{"compound": "MoSi6W2", "space_group": "#12", "method": "DFT (PBE)", "lowest optical phonon at the zone centre (negative if imaginary) [cm⁻¹]": 157.4}
{"compound": "Al3As3Ga2Sb2", "space_group": "#8", "system": "(010) surface, 8.4 Å film", "method": "PET-OMAD-S (machine-learned potential)", "surface energy [J/m2]": 0.6}
{"compound": "zincblende AlN", "system": "(110) surface, 18.6 Å film", "measured": "AlN (F-43m): smallest direct gap = 5.93 eV (film, spectroscopic ellipsometry)", "method": "HSE06 hybrid DFT", "calculated smallest direct gap [eV]": 4.194}
{"compound": "Al3As2P", "space_group": "#119", "system": "(100) surface, 9.9 Å film", "method": "DFT-LDA", "calculated smallest direct gap [eV]": 1.087}
{"compound": "ordered In0.5Al0.5N", "space_group": "#156", "system": "point defect Sn_In (site 3 of 3), 1 in 9", "method": "MACE-MPA-0+D3(BJ) (machine-learned potential)", "substitution energy [eV]": -0.1}
{"compound": "1T-HfSe2", "space_group": "P-3m1", "system": "sheet, 2 layers", "measured": "bulk HfSe2 (1T, P-3m1): smallest direct gap = 2.02 eV (reflectivity)", "method": "DFT (PBE)", "calculated smallest direct gap [eV]": 1.406}
{"compound": "CdMn2Si", "space_group": "#123", "system": "(110) surface, 7.7 Å film", "method": "DFT-LDA", "density of states within about 0.2 eV of the Fermi level [states/eV per atom]": 0.749, "spin polarisation near the Fermi level [%]": -5.57, "largest spin moment on one atom [μB]": 2.511}
{"compound": "SnSiGe2", "space_group": "R3m", "system": "(11-20) surface, 6.2 Å film, hydrogen-capped", "method": "DFT (PBEsol)", "electron affinity [eV]": 3.4}
{"compound": "Hf2Ti5IrSi8", "space_group": "Pm", "system": "neutral Ti vacancy (site 3 of 5), 32-atom cell", "method": "DFT (PBEsol)", "mean outward shift of the defect site's first shell of neighbours [Å]": -0.118, "largest shift of a host atom [Å]": 0.233}
{"compound": "Ag2NiSn", "space_group": "#31", "method": "DFT (PBEsol)", "density of states within about 0.2 eV of the Fermi level [states/eV per atom]": 0.466}
{"compound": "BiNbO8Si2", "space_group": "#119", "method": "PBE0@PBE", "calculated smallest direct gap [eV]": 3.252}
{"compound": "alpha-Zr", "space_group": "P63/mmc", "measured": "volume = 23.28 Å³/atom (diffraction)", "method": "MEAM (force field)", "volume [Å³/atom]": 23}
{"compound": "CoPt", "system": "(001) surface slab, about 9 Å thick ({10-10} on the underlying hexagonal axes), with Rh for the outermost Pt", "method": "DFT (PBEsol)", "magnetic moment [μB/atom]": 1.3}
{"compound": "W3GeSi5", "space_group": "Fmm2", "system": "(010) surface, 13.8 Å film", "method": "DFT-LDA", "density of states within about 0.2 eV of the Fermi level [states/eV per atom]": 0.499}
{"compound": "ordered In0.5Ga0.5N", "space_group": "#156", "system": "(11-20) surface, 8.4 Å film", "method": "DFT (PBEsol)", "surface energy [J/m2]": 1.4}
{"compound": "ordered GaSe0.75S0.25", "space_group": "#156", "system": "point defect Si_Ga (site 3 of 4), 25% Si", "method": "r2SCAN+D3(BJ)", "remark": "doubtful", "net spin moment of the cell [μB]": 0.109, "largest spin moment on one atom [μB]": 0.019}
{"compound": "AgBiMo2O8", "space_group": "#82", "system": "point defect Cu_i[0], 24-atom cell, from the pure elements", "method": "r2SCAN meta-GGA", "remark": "doubtful: it includes the strain energy of another functional's geometry", "formation energy [eV]": 2.5}
{"compound": "AlAs2Ga3P2", "space_group": "#8", "system": "(010) surface, 6.0 Å film", "method": "DFT (PBE)", "surface energy [J/m2]": 0.7}
{"compound": "BaO3Ti", "space_group": "#25", "system": "point defect N_O (site 2 of 3), under +0.8% of biaxial strain in the (100) plane, 1 in 24", "method": "DFT (PBEsol)", "net spin moment of the cell [μB]": 1, "largest spin moment on one atom [μB]": 0.510}
{"compound": "ordered Ta0.5Nb0.5P", "space_group": "#25", "system": "(010) surface, 11.6 Å film", "method": "DFT (PBEsol)", "mean distance to the nearest neighbour [Å]": 2.472, "distance between the film's outermost nuclei [Å]": 9.930, "shortest distance between two atoms [Å]": 2.378}
{"compound": "B2NP", "space_group": "#160", "system": "(11-20) surface, 4.3 Å film", "method": "DFT (PBEsol)", "surface energy [J/m2]": 1.1}
{"compound": "ordered Si0.5Ge0.25Sn0.25", "space_group": "#156", "system": "point defect H_i[0], 32-atom cell, from the pure elements", "method": "DFT-LDA", "formation energy [eV]": 0.7}
{"compound": "SnGe3", "space_group": "Pmn21", "method": "r2SCAN meta-GGA", "lattice constant a [Å]": 4.166, "lattice constant b [Å]": 13.69, "lattice constant c [Å]": 7.223}
{"compound": "rutile O2V", "system": "(100) surface, 6.8 Å film", "method": "r2SCAN meta-GGA", "magnetic moment [μB/atom]": 0.3}